Simulation summary

## Ir2PtNiSi4 (space group Pm), -3% biaxial strain in the (001) plane
DFT (PBEsol) results
electronic density of states near the Fermi level (within about 0.2 eV): 0.206 states/eV per atom
E(ε) − E(0): 30.75 meV per atom
avg. in-plane stress (+ = tension): -12.15 GPa

## NiAuSn8 (space group C222), +2% biaxial strain in the (001) plane
DFT (LDA) results
electronic density of states near the Fermi level (within about 0.2 eV): 0.429 states/eV per atom
avg. in-plane stress (+ = tension): 2.324 GPa

## Ta3AlC2 (space group P63/mmc)
revPBE results
average volume per atom: 13.5 Å^3/atom
experiment: volume 13.32 Å³/atom (293 K, diffraction)

## rock-salt RbBr, -2% uniaxial strain along [001]
PBE+D3(BJ) results
directional harmonic mean hole mass ⟨1/mh*⟩⁻¹: 1.353 mₑ
E(ε) − E(0): 2.786 meV per atom
applied uniaxial stress (σ > 0 for tension): -0.833 GPa

## LiAg2Ge (space group Fm-3m), on the lattice of LiPd2Ge
DFT (PBEsol) results
second-order elastic constant C44: 92.17 GPa
Poisson's ratio (Voigt–Reuss–Hill average): 0.372

## KLiH2O2 (space group C2)
hybrid DFT (HSE06) results
computed electronic band gap: 5.01 eV

## Cd2ZnS3 (space group C2), +2% biaxial strain in the (001) plane, other dimensions held
DFT (PBEsol) results
remark: doubtful
E(ε) − E(0): 7.499 meV per atom

## GeSi2O6 (space group C222)
SCAN results
computed minimum vertical band gap: 5.125 eV

## Co4BC (space group I422), spins ferromagnetic
DFT (PBEsol) results
formation energy: 0.04 eV per atom

## ordered PdGe0.25Si0.75 (space group Pm)
PET-OMat-S (machine-learned potential) results
formation energy: -0.50 eV per atom

## Fe2PdCo (space group P3m1)
PET-OMat-S (machine-learned potential) results
remark: without LO-TO splitting
ω_max(Γ): 248 cm⁻¹

## BaCaTi2O6 (space group P4/mmm), +1.5% biaxial strain in the (110) plane
GLLB-SC results
directional harmonic mean hole mass ⟨1/mh*⟩⁻¹: 1.595 mₑ